First-principles data

Q: What does PBEsol+D3(BJ) give for Tl4Ga4SSe7 (space group P3m1, #156) (remark: doubtful: it includes the strain energy of another functional's geometry)?
A: The heat of formation is -0.29 eV/atom.

Task: estimate the MACE-MPA-0 (machine-learned potential) result for cobaltous chromate (space group Cmcm, #63) (+2.4% biaxial strain in the (010) plane, other dimensions held).
Answer: strain energy 6.829 meV atom⁻¹ and mean in-plane stress (negative in compression) 3.243 GPa

Task: estimate the DFT-PBE result for hcp Sc (space group P63/mmc).
Answer: volume per atom 24.6 A^3/atom
As measured, it has a volume of 24.97 Å³/atom (diffraction).

Task: estimate the DFT (LDA) result for NbWS3Te (space group P3m1) (+1.6% biaxial strain in the (0001) plane, other dimensions held).
Answer: DOS within ~0.2 eV of EF 0.474 states/eV per atom

Task: estimate the DFT-PBEsol result for Ca2TiSnO6 (space group Pmm2, #25) (at 8 GPa) (remark: doubtful).
Answer: me* 1.24 m_0

Q: What does DFT-PBEsol give for scandium orthoaluminate (space group R32, #155)?
A: The calculated minimum vertical band gap is 4.401 eV.

Task: estimate the DFT-PBEsol result for LiMg7 (space group P-6m2, #187) (-0.5% biaxial strain in the (0001) plane).
Answer: volume per atom 21.9 A^3/atom

Task: estimate the DFT-r2SCAN result for SnGe4Si7 (space group Cm).
Answer: Voigt–Reuss–Hill shear modulus 58.49 GPa, E_Hill 141.7 GPa, Hill-averaged Poisson ratio 0.211, Vickers hardness (empirical model) 8.832 GPa and polycrystalline longitudinal sound velocity 6.476 km s⁻¹

Q: What does DFT-PBEsol give for Fe2Ni5 (space group R-3m, #166) (+1.5% biaxial strain in the (11-20) plane)?
A: The net magnetic moment μ is 1.14 Bohr magnetons per atom.

Task: estimate the DFT-PBEsol result for perovskite SrTaNO2 (space group I4/mcm, #140) (+2.4% biaxial strain in the (001) plane).
Answer: harmonic mean of the directional hole effective masses 0.359 m_0, strain energy 15.59 meV atom⁻¹ and mean in-plane stress (negative in compression) 8.073 GPa

Task: estimate the PET-OMat-S (machine-learned potential) result for La5Pb3C (space group P6_3/mcm, #193).
Answer: heat of formation -0.54 eV/atom

Task: estimate the DFT-PBE result for MnNiAs2 (space group P-3m1) (-3.6% biaxial strain in the (0001) plane) (remark: not the ground state).
Answer: DOS within ~0.2 eV of EF 0.524 states/eV per atom, average vF 4.861 10⁵ m/s, spin polarisation near the Fermi level -23.44 %, maximum local spin moment 2.361 μ_B and mean in-plane stress (negative in compression) -5.144 GPa

Task: estimate the DFT-PBE result for Ge4Si3 (space group R3m).
Answer: calculated bandgap 0.44 eV

Q: What does DFT-PBE give for Cs2Au2Br5Cl (space group Fmm2, #42) (+1.5% biaxial strain in the (001) plane)?
A: The largest Cs–ligand distance in the first coordination shell is 4.125 angstrom and the out-of-plane strain ε⊥ for the (001) orientation is -0.814 %.

Q: What does DFT-PBEsol give for PbFeO2 (space group P4/mmm, #123)?
A: The elastic constant C12 is 116.3 GPa, the elastic constant C13 is 83.57 GPa, the elastic constant C33 is 202.5 GPa, the elastic constant C44 is 32.71 GPa and the maximum local spin moment is 3.356 μ_B.

Q: What does PBE+D3(BJ) give for LiMg (space group P-6m2, #187)?
A: The DOS within ~0.2 eV of EF is 0.436 states/eV per atom and the average vF is 9.021 10⁵ m/s.

Q: What does DFT-r2SCAN give for Ruddlesden–Popper Sr3V2O7 (space group I4/mmm, #139)?
A: The volume per atom is 12.3 A^3/atom.

Task: estimate the WC result for cubic CsPbF3 (space group Pm-3m) (-1% biaxial strain in the (001) plane).
Answer: min. optical phonon freq. at Γ (imag. as negative) -88.49 cm⁻¹

Q: What does LAK give for CoNi2GeSi2 (space group Pm, #6)?
A: The volume per atom is 12.0 A^3/atom.

Task: estimate the PET-OMat-S (machine-learned potential) result for MgVAsO6 (space group Cm, #8).
Answer: volume per atom 13.2 A^3/atom

Q: What does vdW-DF-C09 give for mercury(II) sulfide (space group P6_3mc, #186)?
A: The volume per atom is 25.9 A^3/atom.
Measurements on HgS (F-43m) find a volume of 25.05 Å³/atom (diffraction).

Task: estimate the DFT-PBEsol result for a sheet of stannous sulfide (+3.2% uniaxial strain along a shortest lattice vector).
Answer: strain energy 3.898 meV atom⁻¹ and uniaxial membrane stress (negative in compression) 0.978 N/m

Task: estimate the SevenNet-0+D3(BJ) (machine-learned potential) result for HfPtS4 (space group P2/m, #10) (-3.6% biaxial strain in the (100) plane).
Answer: strain energy 19.16 meV atom⁻¹ and mean in-plane stress (negative in compression) -4.472 GPa

Q: What does EAM (force field) give for CoNiAl2 (space group Imm2, #44) (remark: without LO-TO splitting)?
A: The ω_max(Γ) is 330 cm⁻¹.

Q: What does DFT-PBEsol give for fct iron platinum?
A: The elastic constant C12 is 89.20 GPa, the elastic constant C13 is 172.6 GPa, the elastic constant C33 is 346.7 GPa, the elastic constant C44 is 129.4 GPa, the maximum local spin moment is 2.855 μ_B and the Hill-averaged Poisson ratio is 0.296.
Measurements on FePt (P4/mmm) find an ordered moment of 2.8 μB (for Fe, by neutron diffraction, on a bulk sample).

Task: estimate the SevenNet-l3i5 (machine-learned potential) result for Sr2HfSnO6 (space group I4/m, #87) (remark: without LO-TO splitting).
Answer: ω_max(Γ) 775 cm⁻¹

Q: What does PBE0 give for rutile titanium(IV) oxide (+1.5% biaxial strain in the (001) plane, other dimensions held)?
A: The calculated minimum vertical band gap is 4.011 eV.
In experiments on unstrained TiO2 (rutile, P42/mnm), the smallest direct gap is 3.2 eV.

Q: What does EAM (force field) give for CoPd2Ni (space group Cm, #8) (remark: without LO-TO splitting)?
A: The ω_max(Γ) is 256 cm⁻¹.

Task: estimate the DFT-PBE result for IrCuAl2 (space group P3m1, #156).
Answer: DOS within ~0.2 eV of EF 0.412 states/eV per atom and average vF 6.430 10⁵ m/s

Task: estimate the DFT-PBE result for Ga2AlAs3 (space group C222_1, #20).
Answer: harmonic mean of the directional hole effective masses 0.109 m_0 and energy per atom referenced to the I-4m2 atomic arrangement 0.571 meV atom⁻¹

Q: What does DFT-r2SCAN give for lithium chloride (space group Pm-3m, #221)?
A: The energy difference ΔE vs. the rock salt (B1) structure is 304.2 meV atom⁻¹.

Task: estimate the PET-OMat-S (machine-learned potential) result for ScTaSn2 (space group Pmn2_1, #31).
Answer: Voigt–Reuss–Hill shear modulus 27.85 GPa, E_Hill 76.18 GPa, Hill-averaged Poisson ratio 0.368, polycrystalline longitudinal sound velocity 3.906 km s⁻¹, vt (polycrystal) 1.787 km s⁻¹ and θD from elastic constants 213.8 K